{"formula": "PdTe5", "sg": "P-3m1", "xc": "DFT (PBEsol)", "volume [Å³/atom]": 27.3}
{"formula": "Br3Ca2Cl3Na2", "sg": "R3", "xc": "DFT (r2SCAN)", "volume [Å³/atom]": 28.6}
{"formula": "Ir3Y5", "sg": "P63/mcm", "xc": "r2SCAN+rVV10", "volume [Å³/atom]": 23.1}
{"formula": "AgSb2Te4Tl", "sg": "C2/m", "xc": "DFT (r2SCAN)", "volume [Å³/atom]": 31.2}
{"formula": "HoIS", "sg": "Pmmn", "xc": "vdW-DF-cx", "volume [Å³/atom]": 33.0}
{"formula": "BiNbO6Pb2", "sg": "R3", "xc": "hybrid DFT (HSE06)", "volume [Å³/atom]": 16.4}
{"formula": "B2Ir5Sc2Si", "sg": "P4/mbm", "xc": "DFT (r2SCAN)", "volume [Å³/atom]": 13.1, "lab value": "volume 13.06 Å³/atom (diffraction)"}
{"formula": "AsInTe2", "sg": "R-3m", "xc": "r2SCAN+rVV10", "volume [Å³/atom]": 28.1}